First-principles data

Calculations on AuGa in Pnma with r²SCAN yield a cell volume per atom of 17.7 Å³/atom. As measured, it has a volume of 17.14 Å³/atom (diffraction). Calculations on NASICON-type As3KO12Zr2 with r²SCAN yield a r2SCAN high-frequency relative permittivity of 2.99. Calculations on InSSc2 in R-3m with r2SCAN+rVV10 yield a G of 48 GPa and an elastic modulus of 120 GPa. Calculations on the C_As defect in luzonite-type As4GaIn3 in P-43m with derived from HSE06, and from a hydrogen-like model (on r2SCAN+rVV10's band mass), and from the study of a defect (r2SCAN+rVV10, against HSE06's band edges) yield a defect formation energy of ionised carbon at the valence band edge of 2.68 eV.